Computed values

Formula; Symmetry; System; Functional; Remark; Result; lab value
α′-NaV2O5; -; -; HSE06; -; volume 12.6 Å³/atom; volume 12.25 Å³/atom (295 K, diffraction)
triphylite (lithium iron phosphate); -; -; vdW-DF3-opt2; -; "lattice constant a 10.260 Å; lattice constant b 5.990 Å; lattice constant c 4.682 Å"; a = 10.337, b = 6.011, c = 4.695 Å (olivine, Pnma setting, X-ray powder diffraction, on the paper's own axes)
cesium tetrachloromercurate (Cs2HgCl4); Pnma; -; r²SCAN0; -; formation energy -1.71 eV/atom; -
cubic double perovskite barium magnesium tungstate; -; -; r²SCAN+rVV10; -; highest phonon at Γ with LO-TO splitting 819 cm⁻¹; -
Ca10Ge16B6O51; Pba2; -; HSEsol; -; "lattice constant a 14.997 Å; lattice constant b 26.173 Å; lattice constant c 4.691 Å"; -
delta-AuSn; P63/mmc; -; BEEF-vdW; -; "lattice constant a 4.460 Å; lattice constant c 5.781 Å"; a = 4.32, c = 5.52 Å (NiAs type)
FeB-type manganese monoboride; Pnma; -; r²SCAN; -; "lattice constant a 5.491 Å; lattice constant b 2.960 Å; lattice constant c 4.112 Å"; a = 5.539, b = 2.962, c = 4.127 Å (single crystal, 295 K, single-crystal X-ray diffraction, on the paper's own axes)
hcp thulium; P63/mmc; -; revPBE; -; bulk modulus 43 GPa; bulk modulus 45.6 GPa (298 K)
potassium disilicate (K2Si2O5); Cc; -; r²SCAN; -; formation energy -2.73 eV/atom; formation enthalpy -2508.7 kJ/mol, or -2.889 eV/atom (monoclinic, 298 K)
Magnéli phase V5O9; P-1; -; LAK; -; magnetic moment 0.50 μB/atom; -
La3CuO2S3; Pnma; -; r²SCAN+rVV10; -; volume 19.1 Å³/atom; volume 19.20 Å³/atom (diffraction)
rubidium tetrachlorocuprate (Rb2CuCl4); Cmce; -; r²SCAN+D4; -; spin moment of Cu 0.58 μB; -
ErPt2; Fd-3m; -; MACE-MPA-0 (a learned potential that was trained on PBE), at its own relaxed structure and not DFT's; -; formation energy -1.13 eV/atom; formation enthalpy -323.3 kJ/mol, or -1.117 eV/atom (powder, direct synthesis calorimetry)
Ba2ZnV2O8; P21/c; -; r²SCAN+rVV10; -; formation energy -2.88 eV/atom; -
B20 chromium monosilicide; -; -; revTPSS; -; lattice constant a 4.555 Å; a = 4.607 Å (cubic T^4_1, powder, XRD)
monoclinic CuF2; P21/c; -; OFR2; -; spin moment of Cu 0.66 μB; ordered moment 0.75 μB (for Cu, at 1.9 K, by neutron diffraction, on a powder)
Cr23C6; Fm-3m; -; BLYP; -; lattice constant a 10.665 Å; a = 10.66 Å (face-centred cubic)
skutterudite rhodium triantimonide; -; using the r²SCAN-relaxed structure; HSE06 with spin-orbit coupling; -; calculated least direct gap 0.10 eV; -
Sc5Ga3; P63/mcm; -; vdW-DF2; -; magnetic moment 0.00 μB/atom; -
YbPO4; I41/amd; -; MS2; -; formation energy -2.92 eV/atom; formation enthalpy -1937 kJ/mol (powder, 298 K, oxide-melt drop solution calorimetry)
cubic Laves phase lanthanum dialuminide; -; -; revPBE; -; "isotropic shear modulus 45.1 GPa; isotropic Young's modulus 110 GPa; isotropic Poisson's ratio 0.216; elastic constant C11 134 GPa; elastic constant C12 29.5 GPa; elastic constant C13 29.5 GPa"; C11 144 GPa
potassium chromate (K2CrO4); Pnma; -; revPBE+D3; -; "lattice constant a 7.726 Å; lattice constant b 5.965 Å; lattice constant c 10.500 Å"; a = 5.92 Å (oP28, on the paper's own axes)
cesium nitrate-II; -; -; MACE-MPA-0 (a learned potential that was trained on PBE), at its own relaxed structure and not DFT's; -; formation energy -0.95 eV/atom; formation enthalpy -506 kJ/mol (298 K)
MnP-type nickel monosilicide; -; -; rev-vdW-DF2; -; formation energy -0.50 eV/atom; formation enthalpy -85.772 kJ/mol
scheelite-type lead tungstate; -; -; r²SCAN+D3; D3 may have made this false; volume 14.9 Å³/atom; volume 14.81 Å³/atom (290 K, diffraction)
PtHg2; P4/mmm; -; HSE06+D3; -; formation energy -0.14 eV/atom; formation enthalpy -5.5 kcal/mol
Lu5In3; P63/mcm; -; HSEsol; -; "lattice constant a 8.784 Å; lattice constant c 6.357 Å"; -
zirconium nickel tin half-Heusler; -; -; HSE06; -; "isotropic shear modulus 82.8 GPa; isotropic Young's modulus 206 GPa; isotropic Poisson's ratio 0.244; elastic constant C11 259 GPa; elastic constant C12 71.7 GPa; elastic constant C13 71.7 GPa"; shear modulus 75.1 GPa (half-Heusler, isotropic polycrystal, printed as c44, RUS), Young's modulus 187.7 GPa (half-Heusler, polycrystal, hot-pressed, RUS), Poisson's ratio 0.249 (half-Heusler, polycrystal, RUS)
La4FeSb2S10; Pbcm; -; BLYP; -; spin moment of Fe 3.07 μB; -
L12 FeNi3; Pm-3m; -; MS2; -; formation energy -0.10 eV/atom; -
monoclinic nickel diphosphide; C2/c; -; LDA; -; volume 13.9 Å³/atom; volume 14.50 Å³/atom (diffraction)
CsLaP4O12; P21; on the r2SCAN structure; G₀W₀@r²SCAN, plus r²SCAN's shift by spin-orbit coupling; -; calculated least direct gap 9.09 eV; -